With PBEsol, we obtain for parkerite-type Bi2Pd3Se2 (+3% biaxial strain in the (010) plane) an atomic volume of 22 Å3/atom. With AM05, we obtain for ZnHg3Se2TeS [#6] (+1% biaxial strain in the (001) plane) an atomic volume of 29 Å3/atom. With PBE, we obtain for AlIn3P3As [#38] (at 2 GPa) an atomic volume of 20 Å3/atom. With PET-OMat-S (machine-learned potential), we obtain for strontium dicarbide-I (+2% uniaxial strain along [001]) an atomic volume of 20 Å3/atom. As measured, unstrained SrC2 (I4/mmm) has a volume of 19.09 Å³/atom (diffraction). With PET-OMat-S (machine-learned potential), we obtain for CrNaP2S7 [#5] an atomic volume of 26 Å3/atom. Calculations on SiGe [#25] with GFN1-xTB (tight binding) yield an atomic volume of 23 Å3/atom. With r²SCAN, we obtain for Pt3Rb2S4 [#69] an atomic volume of 25 Å3/atom. In experiments on it, the volume is 25.59 Å³/atom (diffraction). Calculations on HfSi3O8 [#5] with MACE-MPA-0 (machine-learned potential) yield an atomic volume of 18 Å3/atom. Calculations on CsW3Cl9 [P-3] with PET-MAD-S 1.6 (machine-learned potential) yield an atomic volume of 26 Å3/atom. With RPBE, we obtain for CuAu-ordered Ga2AsSb [#115] an atomic volume of 28 Å3/atom. With SevenNet-0 (machine-learned potential), we obtain for K2NiF4-type MoSr2O4 an atomic volume of 15 Å3/atom. Calculations on tantalum monocarbide [#186] with r²SCAN yield an atomic volume of 14 Å3/atom. Experiment gives TaC (Fm-3m) a volume of 11.04 Å³/atom (diffraction).